Simulation summary

At the TASK level, tetragonal Al-Mo-Cu compound Al3Mo2Cu in P4/mmm (-1% biaxial strain parallel to (001)) shows a calculated VBM–CBM gap of 0.00 eV. At the HSE06@PBE level, orthorhombic Mg3CdF8 (magnesium cadmium fluoride) in Cmmm (-1.5% biaxial strain parallel to (100)) shows a calculated VBM–CBM gap of 7.05 eV. At the r2SCAN meta-GGA level, AuPd2AgSn2 in P3m1 shows a calculated VBM–CBM gap of 0.00 eV. According to rVV10, orthorhombic C6H10N2O4 in Ibam (at 3 GPa) has a calculated VBM–CBM gap of 1.31 eV. According to HSE06 hybrid DFT, monoclinic Y2GaAlN4 (yttrium gallium aluminum nitride) in C2/m (uniaxially strained by +1% along [010], zero transverse strain) has a calculated VBM–CBM gap of 2.21 eV. At the HSE12s level, orthorhombic barium cuprate (BaCuO2) in Cmmm (uniaxially strained by +1.6% along [010]) shows a calculated VBM–CBM gap of 0.00 eV. According to OFR2, hexagonal Mg-Y-Au compound MgYAu2 in P63/mmc has a calculated VBM–CBM gap of 0.00 eV. According to HSE06 hybrid DFT, monoclinic N2O8SrTi in C2/c (-3.6% biaxial strain parallel to (100)) has a calculated VBM–CBM gap of 3.83 eV. At the HSEsol level, B20 PtAl in P213 (+0.5% uniaxial strain along [110]) shows a calculated VBM–CBM gap of 0.00 eV. Experiment gives unstrained PtAl (cubic chiral B20 (FeSi type), P213) a band gap of 0 eV (metallic, no gap). At the HSEsol level, C4H4TlI3N2 in P-1 (at 4 GPa) shows a calculated VBM–CBM gap of 2.26 eV. At the DFT (PBEsol) level, GaSc2N3 in Cmcm shows a calculated VBM–CBM gap of 1.05 eV. According to HSE06+D3(BJ), monoclinic C4H8N2S4 in C2/m has a calculated VBM–CBM gap of 1.72 eV. At the r2SCAN meta-GGA level, monoclinic AgCNS in C2/c (uniaxially strained by -1.5% along [100]) shows a calculated VBM–CBM gap of 2.73 eV. As measured, AgCNS (C2/c) has a band gap of 3.4 eV (powder, nanostructure, diffuse reflectance). According to HSE06+D3(BJ), triclinic C4H12Br6O4Ta2 in P-1 (at 1 GPa) has a calculated VBM–CBM gap of 3.58 eV. At the DD-r2SCANH level, hexagonal BaHNSr in P63mc (constrained to the BaCaNH lattice) shows a calculated VBM–CBM gap of 2.39 eV. According to GW (G₀W₀@r2SCAN), cubic Co4N12P6S in I-43m (remark: not the ground state) has a calculated VBM–CBM gap of 3.18 eV.